At the GGA-PBE level, SnTlKF6 (P3m1) shows a C33 of 31.07 GPa, a C44 of 3.10 GPa, a Poisson's ratio (Voigt–Reuss–Hill average) of 0.373, a polycrystalline P-wave velocity of 2.479 km s⁻¹, a vt (polycrystal) of 1.115 km s⁻¹ and an elastic Debye temperature θD of 143.8 K.

According to LDA, Ni4Fe2GeSi (P4/mmm) has a total magnetic moment per atom of 0.64 μB per atom.

Experimentally, In0.5Ga0.5N (alloy, wurtzite, P63mc) has a band gap of 1.75 eV (film, 295 K, optical absorption). At the revPBE level, GaInN2 (P3m1) shows a calculated lowest direct bandgap of 0.404 eV.

At the RPBE level, cubic Laves phase TaBe2 (under 9 GPa pressure) shows an average DOS within approximately ±0.2 eV of the Fermi level of 0.606 states/eV per atom.

According to SCAN, a 2D sheet of tungsten(IV) telluride has an electron affinity χ of 3.63 eV.

At the GGA-PBEsol level, SnIn5 (R32) shows an a of 5.803 angstrom, a c of 15.98 angstrom, a ρ_calc of 7.406 g/cm^3, a mean NN distance of 3.267 angstrom, a distance from indium to the closest atom in its first coordination shell of 3.261 angstrom and a maximum distance from In to its first-shell neighbors of 3.359 angstrom.

At the WC level, InSc5N6 (P2/m) (under biaxial strain of +0.8% in the (001) plane) shows a direction-averaged hole mass mh (harmonic mean) of 0.420 m0.

According to GGA-PBE, a sheet of VSnSe3S (+1.6% biaxial strain in its plane) (remark: doubtful) has an average DOS within approximately ±0.2 eV of the Fermi level of 0.406 states/eV per atom and a near-EF spin polarization of 51.81 %.

According to GGA-PBEsol, a 2D sheet of Zr2SSe2Te (+2% in-plane biaxial strain) has a mean NN distance of 2.653 angstrom, a thickness between the outermost atoms of 3.423 angstrom, a distance from selenium to the closest atom in its first coordination shell of 2.658 angstrom and a maximum distance from Se to its first-shell neighbors of 2.710 angstrom.

According to r²SCAN, ZrMg2SiO6 (R3) has an electron band mass of 1.20 m0.

According to GGA-PBE, Ta3CN2 (Amm2) (+2.25% uniaxial strain along [010], other dimensions held) has an average DOS within approximately ±0.4 eV of the Fermi level of 0.231 states/eV per atom, a strain energy Es of 8.887 meV atom⁻¹ and a σ (uniaxial, tension positive) of 10.68 GPa.

In experiments on unstrained BaO2 (I4/mmm), the highest zone-centre phonon is 843 cm⁻¹ (powder, Raman). According to GGA-PBEsol, tetragonal barium dioxide (under biaxial strain of -1.6% in the (100) plane) (remark: without LO-TO splitting) has a highest-frequency Γ mode without LO–TO splitting of 932 cm-1.